1. Bi2Se3O10 (C2/c): DFT (PBEsol) length of lattice vector a 15.90 Å, b lattice parameter 7.540 Å, cell length c 7.994 Å, β (conventional cell) 112.3 deg; vs experimental value: b = 7.438 Å (single crystal, 173 K, single-crystal X-ray diffraction, on the paper's own axes)
2. InGaAl4Sb6 (P1), substitutional Ge impurity at the Al site (GeAl) (site 3 of 4), substitution level 1/8: r2SCAN meta-GGA length of lattice vector a 4.423 Å, b lattice parameter 7.667 Å, cell length c 11.66 Å, mean distance between the dopant and its 4 nearest neighbours 2.729 Å, atomic volume change ΔΩ/Ω_0 0.827 %